Calculated properties

Mg₂Cd₅Te₇ (R3m) | MACE-MPA-0 (machine-learned potential) | C44 10.06 GPa | ν (Hill average) 0.339 | longitudinal sound speed in the polycrystalline material 3.131 km/s | vt (polycrystal) 1.546 km/s | elastic Debye temperature θD 156.2 K
Na₂Cs₄SbP (P6̄m2) | PET-MAD-S 1.6 (machine-learned potential) | C44 10.03 GPa | ν (Hill average) 0.249 | longitudinal sound speed in the polycrystalline material 2.501 km/s | vt (polycrystal) 1.446 km/s | elastic Debye temperature θD 137.2 K
Co2AlGa2 (P-3m1) | MACE-MPA-0 (machine-learned potential) | C44 53.51 GPa | ν (Hill average) 0.284 | longitudinal sound speed in the polycrystalline material 5.473 km/s | vt (polycrystal) 3.008 km/s | elastic Debye temperature θD 415.7 K
Al₂NiCo₂ (R3m) | EAM (force field) | C44 34.15 GPa | ν (Hill average) 0.365 | longitudinal sound speed in the polycrystalline material 5.623 km/s | vt (polycrystal) 2.589 km/s | elastic Debye temperature θD 372.3 K
NiAgCo₂ (P4/mmm) | MACE-MPA-0 (machine-learned potential) | C44 104.7 GPa | ν (Hill average) 0.309 | longitudinal sound speed in the polycrystalline material 5.298 km/s | vt (polycrystal) 2.785 km/s | elastic Debye temperature θD 397.6 K
CoIrGe₂Si₂ (R3̄m) | MACE-MPA-0 (machine-learned potential) | C44 39.64 GPa | ν (Hill average) 0.401 | longitudinal sound speed in the polycrystalline material 5.009 km/s | vt (polycrystal) 2.035 km/s | elastic Debye temperature θD 276.5 K
NiAs-type PtSb | PET-OMat-S (machine-learned potential) | C44 18.24 GPa | ν (Hill average) 0.406 | longitudinal sound speed in the polycrystalline material 3.488 km/s | vt (polycrystal) 1.389 km/s | elastic Debye temperature θD 168.9 K
Al₄Fe₃Mn (P4/mmm) | MACE-MPA-0 (machine-learned potential) | C44 138.5 GPa | ν (Hill average) 0.241 | longitudinal sound speed in the polycrystalline material 6.602 km/s | vt (polycrystal) 3.856 km/s | elastic Debye temperature θD 555.5 K
Hg₂Sn₂SeTe₃ (I4/mmm) | PET-OMAD-S (machine-learned potential) | C44 10.68 GPa | ν (Hill average) 0.343 | longitudinal sound speed in the polycrystalline material 2.966 km/s | vt (polycrystal) 1.449 km/s | elastic Debye temperature θD 160.1 K
Al₄Hf₅ (P6₃/mcm) | PET-OMat-S (machine-learned potential) | C44 50.17 GPa | ν (Hill average) 0.268 | longitudinal sound speed in the polycrystalline material 4.438 km/s | vt (polycrystal) 2.497 km/s | elastic Debye temperature θD 308.0 K
cubic Al₃Ti | HSE06 hybrid DFT | C44 80.97 GPa | ν (Hill average) 0.227 | longitudinal sound speed in the polycrystalline material 7.933 km/s | vt (polycrystal) 4.717 km/s | elastic Debye temperature θD 623.8 K [experiment: Al3Ti (I4/mmm): Poisson's ratio 0.16 (single crystal), Debye temperature 681 K (single crystal, 295 K, from elastic constants, ultrasonic velocities)]
Hf₂SnSrO₆ (P4/mmm) | SevenNet-0 (machine-learned potential) | C44 65.65 GPa | ν (Hill average) 0.290 | longitudinal sound speed in the polycrystalline material 6.050 km/s | vt (polycrystal) 3.292 km/s | elastic Debye temperature θD 451.6 K
Li₄HfSc₅ (P4/mmm) | PET-OMat-S (machine-learned potential) | C44 30.36 GPa | ν (Hill average) 0.275 | longitudinal sound speed in the polycrystalline material 4.344 km/s | vt (polycrystal) 2.418 km/s | elastic Debye temperature θD 287.8 K
RhGe₂ (Fm3̄m) | DFT-LDA | C44 20.03 GPa | ν (Hill average) 0.441 | longitudinal sound speed in the polycrystalline material 4.558 km/s | vt (polycrystal) 1.485 km/s | elastic Debye temperature θD 197.7 K
NbHf₄N₄ (I4/m) | MACE-MPA-0 (machine-learned potential) | C44 109.7 GPa | ν (Hill average) 0.300 | longitudinal sound speed in the polycrystalline material 5.649 km/s | vt (polycrystal) 3.020 km/s | elastic Debye temperature θD 430.7 K
Ti (Fd-3m) | DFT (PBEsol) | C44 39.07 GPa | highest spin magnetic moment among all atomic sites 0.926 μB | ν (Hill average) 0.331 | longitudinal sound speed in the polycrystalline material 5.814 km/s | vt (polycrystal) 2.923 km/s | elastic Debye temperature θD 377.0 K [experiment: Ti (P63/mmc): Poisson's ratio 0.34 (>99% pure), longitudinal speed of sound 6.07 km/s (polycrystal, 295 K), transverse speed of sound 3182 m/s (293 K); Ti (hcp, P63/mmc): Debye temperature 420 K (determined near 4 K)]